First-principles data

- Ce1 Pt1 Si1 [I4_1md, no. 109], (100) surface, 10.2 Å film: DFT-r2SCAN vacuum work function 3.58 eV
- Ba1 La2 O2 [I4/mmm, no. 139], (101) surface, 4.1 Å film: DFT-PBEsol density of states within about 0.2 eV of the Fermi energy 0.898 states/eV per atom
- Ag1 O2 Rb1 [C2/c, no. 15]: DFT-r2SCAN heat of formation -0.75 eV atom⁻¹
- B1 Se4 Y5 [I4/m, no. 87], substitutional In impurity at the Y site (next to 2 B and 4 Se), 1 in 15: DFT-PBEsol substitution energy 3.67 eV
- Au1 Ni1 Sn4 [P2_1/c, no. 14]: DFT-r2SCAN average volume per atom 23.2 Å^3/atom
- Ag4 As2 Ba1 [P4_2/mnm, no. 136], (001) surface, 10.7 Å film: HISS (remark: doubtful: it includes the strain energy of another functional's geometry) surface formation energy 0.67 J m⁻²
- Ba3 N2 Ni1 O1 [P4/mmm, no. 123]: r2SCAN+rVV10 largest local spin magnetic moment μ_spin 1.075 μ_B
- Au6 Hf1 Pd2, (100)-cut slab, about 12 Å thick (on the ordered crystal's own axes), with Cu for the outermost Au: DFT-PBEsol ⟨d_NN⟩ 2.709 Å, distance between the outermost atomic planes 10.12 Å, distance from a substituted site to the nearest host atom in the film 2.571 Å
- La1 Ni2 O5 Y1 [Pm, no. 6]: r2SCAN0 theoretical band gap E_g 4.65 eV
- O4 Pt1 Sn1 [C2/m, no. 12], free-standing 2D crystal, 3 layers: r2SCAN+D3(BJ) hole eff. mass (directional harmonic avg.) 2.435 m_0
- B6 Yb1 [Pm-3m, no. 221], (110) surface, 14.5 Å film: DFT-HSE06 (remark: 4f levels left out) theoretical band gap E_g 0.00 eV; vs experimental value: bulk B6 Yb1 (cubic hexaboride (CsCl-type arrangement), Pm-3m): band gap = 0.32 eV (single crystal, 30 K, ARPES with K-dosing and non-parabolic dispersion fits)
- Cr1 Pt2 [Fmmm, no. 69], neutral Pt vacancy, 36-atom cell, Cr-rich: DFT-r2SCAN E_form 1.55 eV
- wolframite-type GaTaO4 [P2/c], (010) surface, 16.7 Å film: SOGGA theoretical smallest direct gap 3.247 eV
- Al1 Cu1 Te2, free-standing 2D crystal: DFT-HSE06 electron affinity χ 3.15 eV
- Li1 P1 Sr1 [P6_3/mmc, no. 194]: rVV10 (remark: doubtful: it includes the strain energy of another functional's geometry) heat of formation -1.05 eV atom⁻¹
- SrCu2Se2 [P-3m1], (10-11) surface, 9.5 Å film: HISS+SOC electron affinity χ 2.24 eV
- Ru2Rh [P-3m1], neutral Ru-on-Rh antisite, 54-atom cell, Rh-rich: DFT-r2SCAN E_form -0.03 eV
- Co7 Pt3 [C2/m, no. 12]: DFT-PBEsol total magnetic moment per atom 1.31 μ_B/atom
- Ru2 V3 [P4/mmm, no. 123], (110) surface, 8.4 Å film: DFT-r2SCAN density of states within about 0.2 eV of the Fermi energy 1.015 states/eV per atom
- P1 Se3 Sn4 [I4/mmm, no. 139], (100) surface, 11.6 Å film: DFT-HSE06 (remark: doubtful: it includes the strain energy of another functional's geometry) surface formation energy 0.15 J m⁻²
- Nb3V2C2N3 [P3m1], neutral N vacancy (next to 6 Nb), 40-atom cell: DFT-r2SCAN mean radial shift ⟨Δr⟩ of the defect's first neighbours (negative if inward) 0.022 Å, maximum host-atom displacement Δr_max 0.024 Å
- Sc5Co4Ga [P4/mmm], (110) surface, 6.6 Å film: DFT-HSE06 density of states within about 0.2 eV of the Fermi energy 0.376 states/eV per atom, degree of spin polarisation around E_F -8.51 %, largest local spin magnetic moment μ_spin 1.750 μ_B
- wurtz-stannite Ag2CdSiS4, substitutional Ta impurity at the Cd site, 1 in 4: DFT-PBEsol (remark: doubtful: the moment doesn't fit the electron count, so bands are partly filled on this k-mesh) total spin moment m_s of the cell 0.861 μ_B, largest local spin magnetic moment μ_spin 0.195 μ_B
- CaCr2HfO6 [R3], neutral Cr vacancy (site 2 of 2), 40-atom cell: DFT-HSE06 (remark: doubtful) theoretical width of the largest electronic gap close to E_F 2.651 eV